LaOF (P4/nmm): calculated and measured properties

Lattice constant a
- lab: 4.091 Å (β)
- lab: 4.08 Å (298 K, powder XRD)
- calculated, GGA-PBEsol: 3.608 Å

Lattice constant c
- lab: 5.852 Å (γ, PbFCl type)
- lab: 5.836 Å (β)
- lab: 5.837 Å (γ, tetragonal PbFCl type)
- calculated, GGA-PBEsol: 6.376 Å

Volume
- lab: 16.32 Å³/atom (diffraction)
- calculated, GGA-PBEsol: 13.86 Å³/atom
- calculated, r²SCAN: 14.22 Å³/atom
- calculated, MACE-MPA-0 (machine-learned potential): 14.4 Å³/atom
- calculated, HSE: 14.15 Å³/atom